Measurements on Hf3N4 (I-43d) find a band gap of 1.8 eV (cubic (c-Hf3N4)). According to r2SCAN, cubic Hf3N4 (I-43d) has a calculated largest energy gap near the Fermi level of 1.357 eV and a calculated HOMO-LUMO gap of 1.357 eV. According to PBEsol, Mg<sub>2</sub>AsI (#160) (remark: doubtful) has an ε<sub>∞</sub> (isotropic average) of 6.376. At the PBE level, Hg<sub>3</sub>CaSr<sub>2</sub> (#164) shows a DOS within ~0.4 eV of E<sub>F</sub> of 0.640 states/eV per atom. According to RPBE, an Al atom occupying a Zr lattice site (Al<sub>Zr</sub>) (4-fold site) in spinel Zr<sub>3</sub>N<sub>4</sub> (16.7% Al substitution) has a total spin moment m<sub>s</sub> of the cell of 0.968 Bohr magnetons and a largest local magnetic moment (spin contribution) of 0.075 Bohr magnetons. According to PBE+D3(BJ), the (11-20) surface of wurtzite MgSe (P63mc) (4.2 Å film) (remark: doubtful: it includes the strain energy of another functional's geometry) has a specific surface energy of 0.5 J/m². At the PBEsol level, InGaSb2 (P3m1) shows a minimum optical phonon frequency ω<sub>min</sub> at the Γ point (imaginary modes negative) of 30.92 1/cm. According to PBE+D3(BJ)+SOC, a sheet of Cd2AsI (P3m1) (1 layer) has a conduction band minimum below the vacuum level of 3.8 eV. According to HSE06@PBE, a (100)-oriented surface of wurtzite-derived ZnSiN<sub>2</sub> (7.9 Å thick) has a conduction band minimum below the vacuum level of 3.1 eV. According to PBEsol, a neutral Mg-on-Si antisite in Mg2SnSiN4 (I-4) (40-atom cell) has a total spin moment m<sub>s</sub> of the cell of 1.999 Bohr magnetons and a largest local magnetic moment (spin contribution) of 0.218 Bohr magnetons. At the optB88-vdW level, the neutral Hf vacancy (V<sub>Hf</sub>) (site 3 of 3) in NbHf<sub>5</sub>C<sub>6</sub> (#164) (simulation box of 48 atoms) shows a DOS within ~0.4 eV of E<sub>F</sub> of 0.218 states/eV per atom. According to LDA, a 2D sheet of SnZrSe<sub>4</sub> (#10) (2-layer stack) has a DOS within ~0.2 eV of E<sub>F</sub> of 0.246 states/eV per atom. At the r²SCAN+rVV10 level, Hf2TiN3 (Immm) shows a DOS within ~0.2 eV of E<sub>F</sub> of 0.376 states/eV per atom. According to HSE06, a (0001)-oriented surface of Cu<sub>3</sub>AgO<sub>2</sub> (#166) (12.3 Å thick) has a calculated band gap E<sub>g</sub> of 2.0 eV. At the PBEsol level, willemite-II Si<sub>3</sub>N<sub>4</sub> shows a cell parameter a of 6.458 Å. According to PBE+D3(BJ), a sheet of SbNbS4 (P2/m) (1 layer) has an enthalpy of formation of -0.6 eV per atom. At the MACE-MPA-0+D3(BJ) (machine-learned potential) level, a neutral Se self-interstitial (Se<sub>i</sub>) in Bi<sub>2</sub>O<sub>2</sub>Se (#139) (25-site supercell, all Δμ = 0 relative to the elemental phases) shows a formation energy of 1.7 eV. At the PBE+D3(BJ) level, Pb substituting for Sb in Au5Sb (R32) (1 in 4) (remark: doubtful) shows a DOS within ~0.4 eV of E<sub>F</sub> of 0.289 states/eV per atom. At the PBEsol level, a (100)-oriented surface of TaNO (#12) (6.2 Å thick) shows a mean nearest-neighbour (NN) spacing of 1.954 Å, a z<sub>max</sub> − z<sub>min</sub> of the slab's atomic positions of 4.482 Å and a minimum distance between any two atoms of 1.893 Å. At the r²SCAN+rVV10 level, a (100)-oriented surface of Os<sub>2</sub>LuSi<sub>2</sub> (#139) (8.2 Å thick) shows a calculated band gap E<sub>g</sub> of 0.0 eV. According to PBEsol, the (100) surface of B11 TiAg (P4/nmm) (5.7 Å film) (remark: doubtful) has a DOS within ~0.2 eV of E<sub>F</sub> of 1.109 states/eV per atom. According to revPBE+D3(BJ), a 2D sheet of SnPbO<sub>2</sub> (#129) (3-layer stack) (remark: doubtful) has a VBM depth below vacuum of 3.5 eV. According to PET-OMat-S (machine-learned potential), the (100) surface of TaMo2 (Fmmm) (6.3 Å film) has a specific surface energy of 3.2 J/m². According to MACE-MPA-0 (machine-learned potential), a (100)-oriented surface of NbFeO<sub>4</sub> (#65) (6.5 Å thick) (remark: not the ground state) has a specific surface energy of 1.0 J/m². According to PBE, ordered LiTa<sub>0.5</sub>Nb<sub>0.5</sub>O<sub>3</sub> (#148) has an effective mass of electrons of 0.63 m₀. As measured, the (100) surface of Ga2O3 (C2/m) has an electron affinity of 4 eV (single crystal, (100) face, photoemission spectroscopy). According to PW91, a (100)-oriented surface of beta-Ga<sub>2</sub>O<sub>3</sub> (18.2 Å thick) has a conduction band minimum below the vacuum level of 5.2 eV. At the PBE level, Co<sub>2</sub>O<sub>3</sub> (#167) shows an effective mass of electrons of 3.44 m₀. Experimentally, SrFCl (P4/nmm) has a volume of 19.74 Å³/atom (diffraction). At the PBE level, PbFCl-type SrFCl shows a volume per atom of 20 Å³/atom. At the PBEsol level, NbReSi4 (P-1) shows a DOS within ~0.4 eV of E<sub>F</sub> of 0.209 states/eV per atom. According to rev-vdW-DF2, ordered Sn<sub>0.5</sub>Ge<sub>0.5</sub>S<sub>0.5</sub>Se<sub>1.5</sub> (#6) has an enthalpy of formation of -0.3 eV per atom. According to PBE, InScN2 (P3m1) has a calculated minimum direct band gap of 1.533 eV. At the AM05 level, the neutral La vacancy (V<sub>La</sub>) in La<sub>2</sub>O<sub>3</sub> (#191) (La-rich chemical potentials, 30 atoms per supercell, biaxial ε<sub>∥</sub> = +2% in (0001)) (remark: doubtful: it includes the strain energy of another functional's geometry) shows a formation energy of 10.3 eV. According to r2SCAN, Al<sub>2</sub>VMn<sub>3</sub>B<sub>4</sub> (#8) has a DOS within ~0.4 eV of E<sub>F</sub> of 0.398 states/eV per atom and an enthalpy of mixing ΔH<sub>mix</sub> from the Cmmm end members Mn<sub>2</sub>AlB<sub>2</sub> and V<sub>2</sub>AlB<sub>2</sub> of 5.416 meV atom⁻¹.